Mn5(HPO4)2(PO4)2·4H2O (C2/c): theory against experiment

Density: calculated: r²SCAN+U 3.19 g/cm³ | expt.: 3.19 g/cm³ (hureaulite, monoclinic, specific gravity of mineral); 3.149 g/cm³ (hureaulite, single crystal, natural mineral, specific gravity)
Volume: calculated: r²SCAN+U 9.72 Å³/atom | expt.: 9.71 Å³/atom (298 K, diffraction)